First-principles data

Within PBE0@PBE, HfSi$_5$N$_8$ (Pm) is found to have a computed energy gap of 4.96 eV.

copper(II) bromide (P4/mmm) was studied in LDA, where its computed energy gap equals 0.00 eV.

B2 cesium auride (at p = 4 GPa) was studied in r²SCAN, where its computed energy gap equals 1.05 eV. When CsAu (Pm-3m) at ambient pressure is measured, the optical gap is 2.6 eV (optical absorption).

Within GW (G0W0 from PBE), InAl$_3$O$_6$ (R3) is found to have a computed energy gap of 5.83 eV.

Within HSEsol, tetragonal lead titanate (+1.6% (001) biaxial strain) is found to have a computed energy gap of 2.81 eV.

Within LDA, SrLaFe$_2$O$_6$ (P4/mmm) (ferromagnetically ordered) is found to have a computed energy gap of 0.00 eV.

Sr$_2$ZrPbO$_6$ (Amm2) was studied in PBE0, where its computed energy gap equals 2.70 eV.

H$_4$MgO$_2$Cl$_2$ (C2/m) (with the lattice vectors of H$_4$FeO$_2$Cl$_2$) was studied in HSEsol, where its computed energy gap equals 6.60 eV.

Cd$_2$ZnTe$_3$ (I-4m2) (-2% axial strain in the [001] direction) was studied in HSE06@PBE, where its computed energy gap equals 1.63 eV.

In$_4$SbAs$_2$P (P-42m) was studied in revPBE, where its computed energy gap equals 0.00 eV.

Within PBE0, zincblende gallium phosphide is found to have a computed energy gap of 3.02 eV. When GaP (F-43m) is measured, the band gap is 2.26 eV (300 K).

Ga5P4As (R3m) (+1.6% uniaxial strain along [1-100]) was studied in PBE0, where its computed energy gap equals 2.60 eV. When unstrained GaP0.8As0.2 (alloy, F-43m) is measured, the band gap is 2.06 eV (polycrystal, indirect, photovoltaic and luminescence).

Tl$_2$SnF$_6$ (P-3m1) (with the lattice vectors of Cs$_2$SnF$_6$) was studied in HSE06@PBE, where its computed energy gap equals 6.10 eV.

Within r2SCAN+rVV10, Ge2V2Te5 (P-3m1) (P-3m1 order with 29% unlike pairs) is found to have a computed energy gap of 0.00 eV.

SnSi5C2 (Cm) was studied in r²SCAN, where its computed energy gap equals 0.00 eV.

Sc$_2$SnHfO$_6$ (R-3) (at p = 3 GPa) was studied in r²SCAN, where its computed energy gap equals 2.78 eV.